First-principles data

When SrAuAs (space group P-6m2) is calculated with optB88-vdW, the enthalpy of formation is -1.01 eV/atom. When Mo2Ru3Cu2Rh (space group Amm2) is calculated with PBEsol, the enthalpy of formation is 0.04 eV/atom. We ran r2SCAN on hexagonal VSi2 and found that its enthalpy of formation is -0.47 eV/atom. When it is measured, the formation enthalpy is -112.4 kJ/mol (powder, high-temperature calorimetry). We ran PET-OMat-S (machine-learned potential) on Hf2Ru3Sn (space group P-3m1) and found that its enthalpy of formation is -0.67 eV/atom. When Ga3InN3As (space group P3m1) is calculated with r²SCAN+SOC, the enthalpy of formation is -0.35 eV/atom. When InHBr2 (space group P6_3/mmc) is calculated with MS-PBEl (remark: doubtful: it includes the strain energy of another functional's geometry), the enthalpy of formation is -0.11 eV/atom. We ran PET-OMAD-S (machine-learned potential) on SrAuAl3 (space group I4mm) and found that its enthalpy of formation is -0.50 eV/atom. When SrCdZn2Si2 (space group P-3m1) is calculated with PET-OMat-S (machine-learned potential), the enthalpy of formation is -0.11 eV/atom. When TiMoN (space group P4/nmm) is calculated with PET-OMAD-S (machine-learned potential), the enthalpy of formation is -1.22 eV/atom. We ran MACE-MPA-0 (machine-learned potential) on ScInCO (space group R-3m) and found that its enthalpy of formation is -1.09 eV/atom. When Sc2HfNbO (space group P4/mmm) is calculated with HSE06 (remark: doubtful: it includes the strain energy of another functional's geometry), the enthalpy of formation is -1.11 eV/atom. When SnGeSeTe (space group R3m) is calculated with PET-OMat-S (machine-learned potential), the enthalpy of formation is -0.26 eV/atom. We ran RPA@r²SCAN on Rh2ZnGa (space group P4/mmm) and found that its enthalpy of formation is -0.65 eV/atom. When Na2AgAsO4 (space group I-4) is calculated with HSE06, the enthalpy of formation is -1.39 eV/atom. When ZrNiAgAl (space group P-3m1) is calculated with BEEF-vdW, the enthalpy of formation is -0.32 eV/atom. We ran PET-MAD-S 1.6 (machine-learned potential) on MgScIrPt (space group P4mm) and found that its enthalpy of formation is -1.00 eV/atom. When TiMoRuPt (space group Ama2) is calculated with HSE06, the enthalpy of formation is -0.38 eV/atom. When Ti5In3 (space group Cmmm) is calculated with AM05 (remark: doubtful: it includes the strain energy of another functional's geometry), the enthalpy of formation is -0.16 eV/atom. We ran HSE06 on CdHg3SSe2Te (space group Cm) and found that its enthalpy of formation is -0.39 eV/atom. We ran PET-OMAD-S (machine-learned potential) on Ge3Si (space group P-4m2) and found that its enthalpy of formation is 0.01 eV/atom. We ran HSE06 on BaSr3SiGe3 (space group Pmm2) and found that its enthalpy of formation is -0.60 eV/atom. We ran optPBE-vdW on SnMoTe4 (space group Cm) and found that its enthalpy of formation is -0.03 eV/atom. We ran PET-MAD-S 1.6 (machine-learned potential) on BaLiCuSi (space group R3m) and found that its enthalpy of formation is -0.35 eV/atom. When Ti3Ir2CoAl3 (space group P-62m) is calculated with BLYP, the enthalpy of formation is -0.82 eV/atom. We ran HSE06 on In2GaAlSbAs2P (space group Cm) and found that its enthalpy of formation is -0.36 eV/atom. When BaAgBiS3 (space group P2_1/m) is calculated with MS2 (remark: doubtful: it includes the strain energy of another functional's geometry), the enthalpy of formation is -0.95 eV/atom. When K2H2Se (space group C2/c) is calculated with LDA, the enthalpy of formation is -0.75 eV/atom. We ran MACE-MPA-0 (machine-learned potential) on TiAuAl (space group Immm) and found that its enthalpy of formation is -0.45 eV/atom. We ran LDA on YPt2Ag (space group I4/mmm) and found that its enthalpy of formation is -0.78 eV/atom. When W2Co (space group Cmmm) is calculated with PET-OMat-S (machine-learned potential), the enthalpy of formation is 0.18 eV/atom. When Li3H3I2ClBr3 (space group Cm) is calculated with PBEsol, the enthalpy of formation is -0.94 eV/atom. We ran PET-OMat-S (machine-learned potential) on Ag2Tl (space group Cm) and found that its enthalpy of formation is 0.10 eV/atom.